Calculated properties

Crystal, Symmetry, System, Functional, Remark, net magnetization [Bohr magnetons per atom], experiment
CrTiCoSi, F-43m, -, WC, -, 0.24, -
perovskite SrFeO3, -, uniaxial strain ∥ [001]: +4.5%, WC, -, 0.69, "unstrained SrFeO3 (Pm-3m): saturation moment per atom = 0.7 μB (in a saturating field, 4 K, pulsed-field magnetization along [111])"
Er2PdAg, P4/mmm, -, DFT (PBEsol), -, 1.23, -
TiAg, Pmma, under biaxial strain of +2.4% in the (010) plane, LDA+SOC, -, 0.10, -
Hf2MnFeRu4, I4/mmm, -, r2SCAN+rVV10, -, 0.95, -
V6WO12, R-3, -, DFT (PBEsol), -, 0.63, -
MgCeSn, I4/mmm, under biaxial strain of +2% in the (100) plane, hybrid DFT (HSE06), -, 0.39, -
LuMnNO, P4/mmm, -, hybrid DFT (HSE06), not the ground state, 1.25, -
MnZrO3, R-3, -, BLYP, -, 0.00, -
Mg3NiO4, Pm-3m, uniaxial strain ∥ [110]: -3%, DFT-LDA, -, 0.00, -
Co2Ir2Ni, Cm, -, hybrid DFT (HSE06), -, 1.29, -
FeRhCoSi, F-43m, uniaxial strain ∥ [001]: -1%, DFT (r2SCAN), -, 1.40, -
A15 Fe, Pm-3n, -, r2SCAN+rVV10, -, 2.67, Fe (Im-3m): saturation moment per atom = 2.22 μB (bulk)
LaMnPb, P4/nmm, -, PBEsol+SOC, not the ground state, 1.24, -
Mg2LiNi, P4/mmm, on the lattice of Mg2PdNi, DFT (PBEsol), -, 0.00, -
FrOsF6, R-3, -, DFT (r2SCAN), -, 0.38, -
BiCrO3, R-3c, -, DFT (r2SCAN), not the ground state, 0.60, "BiCrO3 (C2/c): saturation moment per atom = 0.01 μB (in a saturating field, approximate weak net moment of antiferromagnet, below 120 K)"
Sr3Mg2CoO6, C2, -, DFT (PBEsol), -, 0.25, -
AgMn2GaTe4, I-42m, -, DFT (PBEsol), -, 0.00, -
TiPd3Zn2, P4/mmm, -, hybrid DFT (HSE06), -, 0.14, -
MnPdCuGe2, I-4m2, -, N12, -, 0.66, -
CuSnO3, Pmma, -, DFT-LDA, -, 0.16, -
Eu2Fe4AsP3, Amm2, at the lattice parameters of Eu2Pd4AsP3, DFT (r2SCAN), -, 2.23, -
karelianite (V2O3), -, "+2% biaxial strain in (11-20), no Poisson relaxation", hybrid DFT (HSE06), doubtful: it relaxed to a cell whose proportions differ from the given one's by over 8%, 0.80, -
VCo3Al2, P4/mmm, uniaxial strain ∥ [001]: +1.2%, HISS, -, 0.60, -
HfFe4Pd, F-43m, -, DFT (PBEsol), -, 1.31, -
TaMnRh2, P4/mmm, -, WC, -, 0.54, -
fct CoPt, -, uniaxial strain ∥ [001]: -1%, DFT (r2SCAN), -, 1.22, unstrained CoPt (P4/mmm): net moment = 1.2 μB/atom
DyCoSi3, I4mm, -, PBEsol+SOC, -, 0.90, -
Mn6SSe2Te3, Pm, at the lattice parameters of Mg6SSe2Te3, DFT (r2SCAN), -, 2.50, -
MnIn2, P4/mmm, -, rSCAN, -, 1.12, -
Ta2CrMn2Re, C2/m, -, r2SCAN+rVV10, doubtful, 0.68, -